B-O5Ta2, N dopant on an O site (site 2 of 3), x_N = 10% | PBEsol | cell parameter a 13.01 Å | b lattice parameter 4.875 Å | unit-cell parameter c 5.522 Å | mean distance between the dopant and its 2 nearest neighbours 1.960 Å | relative variation of the volume per atom 1.475 %
Br2Ca2CuO2 (space group I4/mmm, tetragonal), free-standing 2D crystal, layer count 1 | PBE+D3(BJ) | DOS within ~0.2 eV of E_F 0.119 states/eV per atom
ordered AlP0.875As0.125 (space group R3m, rhombohedral), neutral Al vacancy (site 4 of 8), vs. pure elements, 48 atoms/cell | MACE-MPA-0 (machine-learned potential) | E_f 3.99 eV
ordered AlIn0.5Ga0.5O3 (space group R3, rhombohedral) | PBEsol | theoretical density 5.727 g/cc | average nearest-neighbor distance 1.910 Å | cell parameter a 5.019 Å | unit-cell parameter c 13.34 Å | average nearest-neighbor distance around Al (CN = 6) 1.935 Å
LiFeP (space group P4/nmm) | PBEsol | cell parameter a 3.648 Å | unit-cell parameter c 5.827 Å [experimental value: a = 3.694, c = 6.045 Å (tetragonal Cu2Sb type, powder X-ray diffraction)]
ordered GaTe0.5Se0.5 (space group P3m1, trigonal), Bi dopant on a Te site (site 2 of 2), 1 in every 8 substituted | PBE+D3(BJ) (remark: doubtful) | total magnetic moment per cell 0.444 μ_B | largest atomic spin magnetic moment 0.081 μ_B
Cd2Mn3Te5 (space group Cm, monoclinic) | r²SCAN (remark: not the ground state) | largest atomic spin magnetic moment 4.449 μ_B
Au3CuPd2SbSi3 (space group Pm, monoclinic) | PBEsol | DOS within ~0.4 eV of E_F 0.376 states/eV per atom
ordered HgS0.5Se0.5 (space group P3m1, trigonal), Sb dopant on a Hg site (next to 1 S and 3 Se), 1 in every 16 substituted | SevenNet-l3i5 (machine-learned potential) | substitutional energy 0.60 eV
Sb2Se3 (space group Pnma, orthorhombic), free-standing 2D crystal, layer count 1 | PBE+D3 | energy of cleavage 0.43 J/m²
GeN4Si2 (space group Cc, monoclinic) | HSEsol | calculated maximum gap around the Fermi energy 4.741 eV | calculated HOMO-LUMO energy gap ΔE_HL 4.741 eV
Ge2Si5 (space group Imm2), As substituting for Ge (site 4 of 4), 1 in 8 | MS2 (remark: doubtful: it includes the strain energy of another functional's geometry) | substitutional energy 0.55 eV
CoPtSi2Ti2 (space group P21/m, monoclinic), (010)-oriented surface, 7.4 Å thick | PBEsol | average nearest-neighbor distance 2.327 Å | slab thickness between the outermost nuclei 6.152 Å | closest atom–atom distance 2.166 Å
NbO4W (space group Cmmm, orthorhombic), (100)-oriented surface, 10.6 Å thick | r²SCAN (remark: doubtful: it includes the strain energy of another functional's geometry) | surface energy 1.73 J/m²
AlGaInP3 (space group Cm, monoclinic) | PBE | static dielectric constant κ 12.6
orthorhombic InS, (010)-oriented surface, 21.4 Å thick | WC | electron work function 4.39 eV